1. RuPtAl2 (space group P4/mmm), P4/mmm order with 67% unlike pairs: DFT (r2SCAN) cell length a 4.181 Å, lattice parameter c 3.112 Å, theoretical density 10.69 g/cm^3, average nearest-neighbor distance 2.606 Å
2. Sn3CGe2 (space group Imm2), at 6 GPa: DFT (r2SCAN) cell length a 3.953 Å, unit cell dimension b 11.99 Å, lattice parameter c 5.635 Å, theoretical density 6.383 g/cm^3, average nearest-neighbor distance 2.311 Å, average distance from the Sn site to its first coordination shell 2.218 Å
3. rhombohedral GaPtMg2O6 (space group R3): DFT (r2SCAN) cell length a 5.106 Å, lattice parameter c 13.58 Å, theoretical density 6.652 g/cm^3, average nearest-neighbor distance 1.970 Å
4. orthorhombic Co2Ca2SiN (space group Immm), -1% biaxial strain in the (010) plane: DFT (r2SCAN) cell length a 3.694 Å, unit cell dimension b 6.047 Å, lattice parameter c 8.712 Å, theoretical density 4.098 g/cm^3, average nearest-neighbor distance 2.072 Å, shortest Si–neighbor distance in the first coordination shell 2.244 Å
5. orthorhombic SnIn2S (space group Fdd2): DFT (r2SCAN) cell length a 8.817 Å, unit cell dimension b 8.818 Å, lattice parameter c 12.79 Å, theoretical density 5.080 g/cm^3, average nearest-neighbor distance 2.695 Å
6. orthorhombic SO2 (space group Aea2), +1% uniaxial strain along [010]: HSE06+D3 cell length a 6.078 Å, unit cell dimension b 6.014 Å, lattice parameter c 6.261 Å, theoretical density 1.859 g/cm^3, average nearest-neighbor distance 1.423 Å, shortest S–neighbor distance in the first coordination shell 1.423 Å; vs observed: SO2 (Aea2): a = 6.07, b = 5.94, c = 6.14 Å (143 K, diffraction, on the paper's own axes); unstrained SO2 (phase not stated): density = 1.928 g/cm³ (82 K)
7. cubic Si3As4 (space group P-43m): DFT (r2SCAN) cell length a 5.327 Å, theoretical density 4.217 g/cm^3, average nearest-neighbor distance 2.398 Å, shortest As–neighbor distance in the first coordination shell 2.398 Å, longest As bond length in the first coordination shell 2.398 Å
8. Y2SnTe4 (space group Cm), at 1.5 GPa: hybrid DFT (HSE06) cell length a 15.60 Å, unit cell dimension b 4.341 Å, lattice parameter c 7.825 Å, theoretical density 5.701 g/cm^3, average nearest-neighbor distance 3.006 Å, shortest Y–neighbor distance in the first coordination shell 2.992 Å
9. SnPb4Se5 (space group R-3m), -1.2% uniaxial strain along [1-100]: DFT (r2SCAN) cell length a 4.311 Å, lattice parameter c 53.52 Å, theoretical density 7.709 g/cm^3, average nearest-neighbor distance 3.056 Å, shortest Sn–neighbor distance in the first coordination shell 3.014 Å, longest Sn bond length in the first coordination shell 3.026 Å
10. monoclinic AgYSe2 (space group C2/m): DFT (r2SCAN) cell length a 15.57 Å, unit cell dimension b 4.189 Å, lattice parameter c 7.216 Å, theoretical density 5.617 g/cm^3, average nearest-neighbor distance 2.699 Å, β (conventional cell) 117.0 degrees; vs observed: AgYSe2 (orthorhombic, AgErSe2 type, P212121): density = 5.79 g/cm³ (X-ray density)
11. IrCuO4 (space group I41md): DFT-PBEsol cell length a 6.235 Å, lattice parameter c 6.237 Å, theoretical density 8.758 g/cm^3, average nearest-neighbor distance 1.886 Å
12. monoclinic PbSnGe6Se6Te2 (space group Pm): DFT-PBEsol cell length a 7.045 Å, unit cell dimension b 4.053 Å, lattice parameter c 13.79 Å, theoretical density 6.389 g/cm^3, average nearest-neighbor distance 2.764 Å, β (conventional cell) 100.2 degrees